Simulation summary

Task: estimate the DFT-PBEsol result for Co<sub>6</sub>PtNi (P-6m2, #187) (+1.6% uniaxial strain along [0001]).
Answer: volume per atom 11.1 Å³/atom

Q: What does GW (G₀W₀@PBE) give for layered hexagonal AlN (-0.75% biaxial strain in the (10-10) plane)?
A: The calculated smallest direct gap is 4.836 eV.
When AlN (F-43m) is measured, the smallest direct gap is 5.93 eV (film, spectroscopic ellipsometry).

Q: What does DFT-PBE give for Ga<sub>2</sub>Al<sub>2</sub>AsP<sub>3</sub> (Fmm2, #42) (-1% uniaxial strain along [010])?
A: The calculated band gap E<sub>g</sub> is 1.39 eV.

Task: estimate the DFT-PBEsol result for Cd<sub>3</sub>Se<sub>2</sub>Te (Cmc2<sub>1</sub>, #36).
Answer: volume per atom 30.1 Å³/atom

Q: What does SevenNet-l3i5 (machine-learned potential) give for CuGaS<sub>2</sub> (R-3m, #166)?
A: The volume per atom is 16.0 Å³/atom.
Measurements on CuGaS2 (I-42d) find a volume of 18.72 Å³/atom (diffraction).

Task: estimate the DFT-PBE result for Sr<sub>2</sub>Ge<sub>2</sub>As<sub>3</sub>Cl<sub>3</sub> (Cm, #8) (on the lattice of Sr2Sn2As3Cl3).
Answer: mean NN distance 2.709 angstrom and mean distance between the Ge site and its first-shell neighbors 2.914 angstrom

Task: estimate the DFT-PBE result for Ge5STe4 (I4/mmm) (at 2 GPa).
Answer: ΔV/V<sub>0</sub> -3.764 %

Task: estimate the rev-vdW-DF2 result for Sn<sub>2</sub>SSe (Pmn2<sub>1</sub>, #31).
Answer: volume per atom 25.9 Å³/atom

Task: estimate the AM05 result for LiF (Fm-3m).
Answer: calculated band gap E<sub>g</sub> 8.87 eV
Measurements on it find a band gap of 13.6 eV (direct).

Task: estimate the rVV10 result for ThHf2O6 (C2/m).
Answer: calculated smallest direct gap 4.951 eV

Q: What does GFN1-xTB (tight binding) give for SnSi<sub>3</sub>C<sub>4</sub> (P-43m, #215) (+1% biaxial strain in the (111) plane, other dimensions held) (remark: doubtful)?
A: The hole conductivity effective mass (directional harmonic mean) is 1.093 m_e.

Q: What does HSE06@PBE give for HfSiO4 (C2221) (on the lattice of GeSiO4)?
A: The calculated band gap E<sub>g</sub> is 6.63 eV.
Measurements on unstrained HfSiO4 (amorphous) find a band gap of 6.0 eV.

Q: What does DFT (r2SCAN) give for HfTiO<sub>4</sub> (Pmmm, #47) (-0.75% uniaxial strain along [010])?
A: The distance from O to its farthest first-shell neighbor is 2.070 angstrom and the mean lateral strain ε<sub>lat</sub> is 0.103 %.

Task: estimate the DFT-PBE result for NiCr<sub>2</sub>Se<sub>4</sub> (Fd-3m, #227) (+0.75% uniaxial strain along [001]) (remark: doubtful).
Answer: volume per atom 19.6 Å³/atom

Task: estimate the DFT-PBE result for Ag<sub>4</sub>Br<sub>3</sub>Cl (Pm-3m, #221).
Answer: effective mass of electrons 0.21 m_e

Q: What does DFT (r2SCAN) give for Hf<sub>3</sub>Si<sub>3</sub>As<sub>8</sub> (C2, #5)?
A: The mean distance between the As site and its first-shell neighbors is 2.445 angstrom.